Computed values

At the DFT-PBEsol level, triclinic KCsAs₂F₁₂ in P-1, No. 2 shows an a of 5.080 Å, a b-axis length of 5.085 Å, a cell length c of 10.31 Å, a crystal density of 3.535 g cm⁻³ and an average nearest-neighbour interatomic distance of 1.909 Å. At the DFT-PBEsol level, cubic GaOsBa₂O₆ in Fm-3m, No. 225 (at the lattice parameters of Sr₂OsGaO₆) shows a net magnetization of 0.28 μ_B/atom. At the MACE-MPA-0 (machine-learned potential) level, hexagonal Ir₃Pd₃GeSi₂ in P-6, No. 174 shows an elastic tensor component C44 of 86.50 GPa. According to CHGNet 0.3.0 (machine-learned potential), Nb2VN3 in P-6m2 (+1.2% biaxial strain in the (0001) plane) has a volume per atom of 10.5 Å³ per atom. According to DFT-PBEsol, IrRuCo2 in P4/mmm has a net magnetization of 0.53 μ_B/atom. According to WC, In5AlP6 in P-4m2 (+2.4% uniaxial strain along [001], other dimensions held) has a direction-averaged hole mass mh (harmonic mean) of 0.121 m_0. According to DFT (LDA), GeSc2Sb2Te7 in P3m1 has a volume per atom of 28.9 Å³ per atom. At the DFT-PBEsol level, tetragonal vanadium(II) fluoride (VF₂) in P4₂/mnm, No. 136 (-0.5% (001) biaxial strain) shows an a of 4.709 Å, a cell length c of 3.263 Å, a crystal density of 4.082 g cm⁻³, an average nearest-neighbour interatomic distance of 2.049 Å, a minimum distance from V to its nearest neighbors of 2.049 Å and a longest center-to-vertex distance in the V coordination polyhedron of 2.074 Å. Experimentally, unstrained VF2 (rutile, P42/mnm) has a = 4.804, c = 3.237 Å. Experimentally, unstrained VF2 (tetragonal, P42/mnm) has a density of 3960 kg/m³, or 3.96 g/cm³. At the DFT-PBEsol level, a two-dimensional crystal of LaNdBr₄ shows a work function φ of 3.84 eV. According to MACE-MPA-0 (machine-learned potential), monoclinic SnSi₂GeS₈ in P2, No. 3 (remark: doubtful: it relaxed to a cell whose proportions differ from the given one's by over 8%) has a wavenumber of the lowest-lying optical phonon at the Brillouin zone centre (negative if imaginary) of 21.97 1/cm. At the rigid-ion Morse (force field) level, cubic barium tin oxide (+2% (111) biaxial strain) shows a volume per atom of 14.4 Å³ per atom. Experimentally, unstrained BaSnO3 (Pm-3m) has a volume of 13.87 Å³/atom (diffraction). At the DFT-PBE level, cubic ZrSnO₃ in Pm-3m, No. 221 (at 5 GPa) shows a wavenumber of the lowest-lying optical phonon at the Brillouin zone centre (negative if imaginary) of -180.7 1/cm.